With r²SCANh, we obtain for CdI2-type titanium ditelluride a calculated band gap of 0.00 eV. When it is measured, the band gap is 0 eV (metallic, no gap).
Calculations on benitoite-type TiBaSi₃O₉ with r²SCANh yield a volume of 13.3 Å³ per atom. When it is measured, the volume is 13.31 Å³/atom (diffraction).
Calculations on Cu₂Y (Imma) with HSE06 yield an energy of formation of -0.23 eV per atom.
Calculations on Tl₆SI₄ (P4/mnc) with r²SCAN, corrected for spin-orbit coupling yield an energy of formation of -0.60 eV per atom. As measured, Tl6SI4 (P4/mnc) has a formation enthalpy of -595.1 kJ/mol, or -0.5607 eV/atom (298 K, EMF).